- ordered AlP₀.₇₅As₀.₂₅ (space group #160): WC calculated band-gap energy 1.22 eV
- Cu₂HgSnSe₂STe (space group #8): HISS (remark: doubtful) calculated band-gap energy 0.93 eV
- Li₂BeSi (space group #216): HSE06 calculated band-gap energy 0.76 eV
- WAl₂ (space group #63), at 6 GPa: r2SCAN+rVV10+SOC calculated band-gap energy 0.00 eV
- ordered Ba₀.₅Sr₁.₅MgP₂ (space group #8): r2SCAN calculated band-gap energy 1.54 eV
- SnH₄ (stannane) (space group #217): DD-RSH-CAM calculated band-gap energy 8.91 eV
- LaFCl₂ (space group #160): vdW-DF2 calculated band-gap energy 3.53 eV
- RbKAuBi (space group #11): DD-RSH-CAM calculated band-gap energy 1.56 eV
- Al₃PAsSb (space group #20), at 4.5 GPa: PBEsol calculated band-gap energy 1.04 eV
- LiAlTe₂ (lithium aluminum telluride) (space group #156): HSE06 calculated band-gap energy 1.23 eV
- YLu₃Sb₂Te₂ (space group #8): optPBE-vdW calculated band-gap energy 0.00 eV
- PtNi₅ (space group #187), -0.75% biaxial strain in the (0001) plane: MS-B86bl calculated band-gap energy 0.00 eV
- La₂YScO₆ (space group #187): PBEsol calculated band-gap energy 1.60 eV
- SrI₂ (strontium iodide) (space group #166): r2SCAN+D3(BJ) calculated band-gap energy 4.13 eV
- CdZn₂S₃ (space group #36): TM calculated band-gap energy 1.79 eV
- In₃GaAl₂P₄As₂ (space group #8): HSE06 calculated band-gap energy 1.84 eV
- HfSeH₂ (space group #166): SCAN+rVV10 calculated band-gap energy 0.87 eV
- PbBeSnTe3 (space group Imm2): HSEsol calculated band-gap energy 0.00 eV
- NbSi₃CGe₃ (space group #160): optB86b-vdW calculated band-gap energy 0.00 eV
- AlBNAs (space group Pmm2): HISS+SOC calculated band-gap energy 0.00 eV
- InGa₂P₂As (space group #119): PBEsol+D3 calculated band-gap energy 0.70 eV
- ScGe (scandium monogermanide) (space group #63), +4.5% shear strain between [001] and [100]: HSE06 calculated band-gap energy 0.00 eV
- Na₂Pb₂S₃ (space group #12), -0.75% uniaxial strain along [001]: PBEsol calculated band-gap energy 1.13 eV
- AgCd₂AlTe₄ (space group #121), at 3 GPa: PBEsol calculated band-gap energy 1.07 eV
- L12 titanium trialuminide (space group #221), +1% uniaxial strain along [110]: revTPSS calculated band-gap energy 0.00 eV [experimental value: unstrained TiAl3 (phase not stated): band gap = 0 eV (metallic, no gap)]
- perovskite MgGeO3 (space group Pnma): HSE06 calculated band-gap energy 5.07 eV [experimental value: MgGeO3 (Pbca): optical gap = 5.68 eV (polycrystal, 295 K, diffuse reflectance)]
- KLi2P (space group R3m): SCAN calculated band-gap energy 0.71 eV
- CsPb₂F₅ (space group #139), -1.6% uniaxial strain along [100]: LDA (VWN) calculated band-gap energy 3.54 eV
- HgSc₂Se₂Te₂ (space group #5), -1.5% biaxial strain in the (001) plane: r2SCAN0 calculated band-gap energy 2.56 eV
- ordered Rb₀.₅Cs₀.₂₅K₀.₂₅AgS (space group #12), +2% biaxial strain in the (100) plane: GW (G0W0 from r2SCAN) calculated band-gap energy 1.30 eV
- NbWMo₂ (space group #44): r2SCAN+SOC calculated band-gap energy 0.00 eV
- KHBr₂ (space group #194): HSE06 calculated band-gap energy 5.68 eV